- MgIr2CoC in P4/mmm: DFT (LDA) cell volume per atom 12.0 Å³/atom
- TiVN2 in R-3m, 4/4 superlattice: DFT-PBEsol cell volume per atom 8.9 Å³/atom
- Al2Te3 in I41md: DFT-r2SCAN cell volume per atom 35.9 Å³/atom
- Ba2Mg4CoPt in C2/m, 2 + 2 superlattice: DFT-PBEsol cell volume per atom 25.2 Å³/atom
- Nb2AlGa in P2/c, 2/2 superlattice: DFT-r2SCAN cell volume per atom 16.7 Å³/atom
- MnCoSi in Pnma: DFT-PBEsol cell volume per atom 11.4 Å³/atom [experiment: volume 12.27 Å³/atom (diffraction)]
- ScNi4Zn in F-43m: DFT-r2SCAN cell volume per atom 12.5 Å³/atom
- MgTaPtAu in P4mm, 3/3 superlattice: DFT-r2SCAN cell volume per atom 16.6 Å³/atom